Calculated properties

At the vdW-DF-C09 level, a sheet of Hf4PtS10 (space group C2/m) (1 layer) shows an electron effective mass m* of 0.65 m₀.

As measured, CuInS2 (I-42d) has an electron mass of 0.16 m_e. At the r²SCAN level, orthorhombic CuInS2 (space group Pna21, orthorhombic) shows an electron effective mass m* of 0.08 m₀.

According to TASK, monoclinic MoWS2Se2 (space group P2/m, monoclinic) (remark: doubtful) has an electron effective mass m* of 0.65 m₀.

At the LDA level, rhombohedral InGa4P5 (space group R3m, rhombohedral) shows an electron effective mass m* of 0.08 m₀.

According to r²SCAN, tetragonal AgCd2AlS4 (space group I-42m, tetragonal) has an electron effective mass m* of 0.20 m₀.

At the HSE12s level, BeZn4S3Te2 (space group R3m) shows an electron effective mass m* of 0.21 m₀.

At the LDA level, monoclinic AgP3O8 (space group C2/m, monoclinic) shows an electron effective mass m* of 0.81 m₀.

At the LAK level, La4AsN3 (space group Pm-3m) shows an electron effective mass m* of 0.16 m₀.

According to r²SCAN, orthorhombic SrCaSeS3 (space group Aem2, orthorhombic) has an electron effective mass m* of 0.48 m₀.

According to PBEsol, cubic LuAlH6 (space group Fm-3m, cubic) has an electron effective mass m* of 0.70 m₀.

According to OFR2, InAlCl6 (space group C2) has an electron effective mass m* of 0.87 m₀.

At the optB88-vdW level, a 2D slab of monoclinic Al3B5N5P3 (space group Cm, monoclinic) (2-layer slab) shows an electron effective mass m* of 0.67 m₀.

According to r²SCAN, CsRbCd2P2 (space group C2/m) has an electron effective mass m* of 0.08 m₀.

According to r2SCAN+D3(BJ)-ATM, orthorhombic Mg4Zn4SeTe7 (space group Pmm2, orthorhombic) has an electron effective mass m* of 0.19 m₀.

According to rev-vdW-DF2, monoclinic Hf2SnS2Se4 (space group Cm, monoclinic) (remark: doubtful: the gap is so narrow that the bands may be inverted) has an electron effective mass m* of 0.44 m₀.

According to r2SCAN+D3(BJ), monoclinic Hf2ZrSe6 (space group C2/m, monoclinic) (remark: doubtful) has an electron effective mass m* of 0.51 m₀.